At the GFN1-xTB (tight binding) level, ordered Al0.5Ga0.5Sb0.25As0.75 in P3m1 ((4+4) SL) shows a V/N of 23.9 Å3/atom.
At the PBE+D3(BJ) level, ordered Al0.5In0.5BSb2 in P-4m2 ((2+2) SL) shows a V/N of 24.6 Å3/atom.
At the GGA-PBE level, intermetallic RuPd in R-3m ((1+1) SL) shows a V/N of 14.4 Å3/atom.
At the PET-OMAD-S (machine-learned potential) level, CNTaW in Pmm2 shows a V/N of 10.5 Å3/atom.
As measured, MnO4S (Cmcm) has a volume of 12.09 Å³/atom (diffraction). At the GGA-PBE level, MnO4S in Cmcm shows a V/N of 12.7 Å3/atom.
According to GGA-PBEsol, Li2CuAgF4 in P-6m2 (1 + 1 superlattice) has a V/N of 10.0 Å3/atom.
According to GGA-PBE, intermetallic CoPd in R-3m ((2+2) SL) has a V/N of 13.3 Å3/atom.
When InGaO3 (P63/mmc) is measured, the volume is 11.42 Å³/atom (diffraction). According to SevenNet-l3i5 (machine-learned potential), InGaO3 (indium gallium oxide) in R3c has a V/N of 11.5 Å3/atom.